DFT results

vdW-DF-cx predicts that titanium nitride has a calculated band gap of 0.00 eV. In the lab, TiN (Fm-3m) shows a band gap of 0 eV (rock-salt (B1), a metal, no gap).

HSE06@PBE gives CdCl2-type CdBr2 (R-3m) (+4.5% uniaxial strain along [11-20], other dimensions held) a calculated band gap of 3.66 eV. Measurements on unstrained CdBr2 (R-3m) find a band gap of 4.5 eV.

MS2 predicts that Ag (Im-3m) has a calculated band gap of 0.00 eV. In experiments on Ag (phase not stated), the band gap is 0 eV (a metal, no gap).

GW (G₀W₀@PBE) gives wurtzite ZnO (P63mc) (+1% biaxial strain in the (0001) plane) a calculated band gap of 1.86 eV. In experiments on unstrained ZnO (P63mc), the band gap is 3.2 eV (bulk).

HSE06@PBE gives zinc selenide (at 1 GPa) a calculated band gap of 2.47 eV. In the lab, ZnSe (cubic, F-43m) at ambient pressure shows a band gap of 2.8 eV.

GGA-PBEsol predicts that AlTaCN (P3m1) has a calculated band gap of 0.00 eV.

HSE06 hybrid DFT gives trigonal yttrium oxyfluoride (at 5 GPa) a calculated band gap of 6.80 eV. Measurements on YOF (R-3m) at ambient pressure find a band gap of 7.2 eV (powder).

HSEsol gives zircon-type ScPO4 (I41/amd) a calculated band gap of 6.74 eV. Experimentally, ScPO4 (I41/amd) has an optical gap of 7.5 eV (powder, exciton peak in VUV luminescence excitation spectrum).

r2SCAN meta-GGA gives BaSn5 (P6/mmm) a calculated band gap of 0.00 eV. As measured, it has a band gap of 0 eV (a metal, no gap).

GGA-PBE gives rock-salt rubidium chloride (Fm-3m) a calculated band gap of 4.83 eV. In experiments on it, the band gap is 8.2 eV (rocksalt, 80 K, direct, Γ15(3/2)-Γ1 interband threshold, optical absorption).

r2SCAN meta-GGA gives L12 Ni3Ge (Pm-3m) (+2.4% uniaxial strain along [111]) a calculated band gap of 0.00 eV.

GGA-PBEsol predicts that HfNbSi2 (R-3m) has a calculated band gap of 0.00 eV.

r2SCAN meta-GGA gives La3CdHg2 (P-3m1) a calculated band gap of 0.00 eV.

r2SCAN+D3(BJ) predicts that Cs3NaCl4 (Pm-3m) has a calculated band gap of 4.77 eV.

rSCAN gives CsCl-type LiAg (Pm-3m) a calculated band gap of 0.00 eV.

HSE06@PBE gives InGaP2 (P3m1) (+1.2% uniaxial strain along [0001]) a calculated band gap of 1.38 eV. Experiment gives unstrained Ga0.5In0.5P (alloy, F-43m) a band gap of 1.9 eV (298 K, direct, random alloy (disordered Ga/In)).